When CuAlSn2O6 (#146) is calculated with r2SCAN+rVV10, the calculated VBM–CBM gap is 0.0 eV. In experiments on BP (zinc blende, F-43m), the highest zone-centre phonon is 794 cm⁻¹ (300 K, Raman scattering). When BP (R-3m) is calculated with PBEsol (remark: without LO-TO splitting), the ω_max(Γ) is 845 cm-1. We ran PBEsol on YNiMnZn (R3m) and found that its speed of sound (longitudinal, polycrystalline) is 4.563 km/s, its transverse wave speed cT in a polycrystalline solid is 2.389 km/s and its θD^el is 308.4 K. When InGaY2N4 (R3m) is calculated with PBEsol (remark: doubtful), the one-third of the trace of the high-frequency dielectric tensor is 7.760 and the static refractive index n(0) averaged over directions is 2.786. When FePtSi2 (#123) is calculated with MACE-MPA-0 (machine-learned potential), the volume is 13 Å³ per atom. When Y2WN4 (Fddd) is calculated with TASK, the orientationally averaged effective hole mass (harmonic average) is 1.538 m0. In experiments on unstrained Fe3Ge (P63/mmc), the volume is 12.21 Å³/atom (diffraction). When Fe3Ge (#221) (-3% uniaxial strain along [111]) is calculated with SevenNet-0 (machine-learned potential), the volume is 12 Å³ per atom. When NiAs-type IrSn (at 3 GPa) is calculated with GAM (remark: without LO-TO splitting), the ω_max(Γ) is 166 cm-1.